| Compound | Symmetry | System | Method | Volume [Å³ per atom] | experimental value |
|---|---|---|---|---|---|
| Cs3SbF6 | R3 | - | HSE06 | 24 | - |
| Ru2SrO6 | P-31m, no. 162 | - | LAK | 14 | - |
| PtTi4Al5 | P4/m | - | r²SCAN | 16 | - |
| MgSr2O2I2 | C2/m, no. 12 | (001) plane strained biaxially by +1% | GGA-PBEsol | 24 | - |
| theta-Al2O3 | C2/m, no. 12 | ε_[100] = +2.4%, uniaxial | rigid-ion Morse (force field) | 9 | unstrained Al2O3 (C2/m): volume 9.37 Å³/atom (diffraction) |
| Sc6S | P-31m | - | MACE-MPA-0 (machine-learned potential) | 24 | - |
| Y3Pt2Hg3 | P-62m | - | r²SCAN | 23 | - |
| chalcopyrite CdGeAs2 | I-42d, no. 122 | at 1 GPa | HSE06 | 25 | - |
| Hf2Ni12Si7 | P-3 | - | r²SCAN | 12 | - |
| Pb8S5Se3 | Cm, no. 8 | Cm-ordered, unlike-pair fraction 50% | PET-OMat-S (machine-learned potential) | 28 | - |
| YCd2SrTe4 | Imma, no. 74 | Imma-ordered, unlike-pair fraction 46% | GGA-PBEsol | 31 | - |
| Sc6TeS4 | C2/m, no. 12 | - | r²SCAN | 20 | - |
| Ga8PtCo | Cmmm, no. 65 | - | r²SCAN | 18 | - |
| Bi2O3 | P31c, no. 159 | - | r²SCAN | 16 | Bi2O3 (P-421c): volume 16.88 Å³/atom (diffraction) |
| WHf4Se6Te4 | P3m1, no. 156 | - | rev-vdW-DF2 | 26 | - |
| AlLiO2 | P63/mmc, no. 194 | at 12 GPa | HSE06 | 9 | AlLiO2 (P41212) at ambient pressure: volume 10.43 Å³/atom (345 K, diffraction) |